Compound, Space group, System, experiment, Functional, Remark, Result
face-centered cubic Pt, -, "cadmium on a lattice site, 1 of 27 replaced", -, MACE-MPA-0 (machine-learned potential), -, substitution energy E_sub -0.78 eV
Ge3Si3C2, P3m1, "aluminum incorporated on the germanium sublattice (next to 1 Ge and 3 Si), 1 of 12 replaced", -, r2SCAN, -, unit-cell parameter a 3.522 angstrom; c-axis length 11.98 angstrom; average distance from the dopant site to its 4 nearest neighbors 2.330 angstrom; relative change in volume per atom -0.069 %
TiNbSi4, Amm2, -, -, r2SCAN, -, calculated band gap Eg 0.00 eV
FeNi, P-6m2, "(11-20)-oriented surface, film thickness 7.6 Å", -, PBE, -, calculated band gap Eg 0.00 eV
CdZn5S3Te3, P3m1, "As substituting for Te (next to 1 Cd and 3 Zn), 1 in 9", -, LDA, -, unit-cell parameter a 3.987 angstrom; c-axis length 20.13 angstrom; average distance from the dopant site to its 4 nearest neighbors 2.375 angstrom; relative change in volume per atom -2.113 %
W2S3Te, Pmc21, "nanosheet, 2 ML", -, CHGNet 0.3.0+D3(BJ) (machine-learned potential), -, cleaving energy 0.55 J/m^2
Si4C2SnGe, Pm, -, -, MACE-MPA-0 (machine-learned potential), -, bulk modulus B 98 GPa
Li4NH, I41/a, "(110)-oriented surface, film thickness 5.1 Å", -, HSE06@PBE, -, calculated band gap Eg 2.64 eV
NaTaO3, R3c, -, NaTaO3 (Pnma): volume = 11.74 Å³/atom (diffraction), PBEsol, -, V/N 11.9 Å³ per atom
Au2Cu, P-3m1, "(0001)-oriented surface, film thickness 13.4 Å", -, r2SCAN, -, average DOS within approximately ±0.2 eV of the Fermi level 0.281 states/eV per atom
RbMgBO3, P63/mmc, "Ge substituting for B, 1 in 6", -, PBEsol+D3(BJ), doubtful: it includes the strain energy of another functional's geometry, substitution energy E_sub 4.13 eV
WTe2, Pmn21, -, -, vdW-DF2, -, average DOS within approximately ±0.4 eV of the Fermi level 0.289 states/eV per atom
rammelsbergite (NiAs2), Pnnm, "(100)-oriented surface, film thickness 11.8 Å", -, PBE, doubtful: it includes the strain energy of another functional's geometry, surface energy 1.19 J/m^2
Pd2AsP3, P1, -, -, HSE06, doubtful: it includes the strain energy of another functional's geometry, mixing enthalpy with respect to C2/c PdAs2 and C2/c PdP2 17.88 meV/atom
MoO3-II, P21/m, "sheet, 2 layers", -, PBEsol, -, me* 0.59 m0
VSiC2, R3m, "(11-20)-oriented surface, film thickness 7.7 Å", -, PBEsol, -, vacuum work function 4.52 eV